Computed values

1. α-Fe2O3 (R-3c), +1.5% biaxial strain in the (0001) plane: MACE-MPA-0 (machine-learned potential) volume 11 Å^3/atom [experiment: unstrained Fe2O3 (R-3c): volume 10.06 Å³/atom (diffraction)]
2. Ti4CrFe2Cu (R3m): DFT (PBE) volume 13 Å^3/atom
3. In2AlP2As (Imm2): r2SCAN meta-GGA volume 25 Å^3/atom
4. Al2S3 (P-3m1): PET-OMat-S+D3(BJ) (machine-learned potential) volume 18 Å^3/atom
5. rhombohedral Sb, +0.5% [11-20] uniaxial strain: DFT (PBEsol) volume 30 Å^3/atom [experiment: unstrained Sb (R-3m): volume 30.14 Å³/atom (diffraction)]
6. rock-salt TaC (Fm-3m): PET-OMat-S (machine-learned potential) volume 11 Å^3/atom [experiment: volume 11.04 Å³/atom (diffraction)]
7. Sn3Ge4Si5 (P3m1): GFN1-xTB (tight binding) volume 25 Å^3/atom
8. Ge2Bi2Te5 (Cm), (001)-plane biaxial strain: +1.6%: PET-OMat-S (machine-learned potential) volume 35 Å^3/atom
9. CdZn4SSe4 (R3m): PET-OMAD-S (machine-learned potential) volume 23 Å^3/atom
10. berndtite (SnS2) (P-3m1): vdW-DF-cx volume 23 Å^3/atom
11. SiC (Cm): GFN1-xTB (tight binding) volume 11 Å^3/atom [experiment: SiC (R3m): volume 10.36 Å³/atom (diffraction)]
12. LuGa2AlO6 (R3): DFT (PBEsol) volume 10 Å^3/atom
13. Eu3GaO (Pm-3m), -1.5% [111] uniaxial strain: SevenNet-0 (machine-learned potential) volume 24 Å^3/atom
14. PbFe2ZrO6 (R3): DFT (PBEsol) volume 12 Å^3/atom
15. InAl2BAs4 (P3m1): r2SCAN meta-GGA volume 22 Å^3/atom
16. rutile SnO2: DFT-LDA volume 12 Å^3/atom [experiment: volume 11.91 Å³/atom (diffraction)]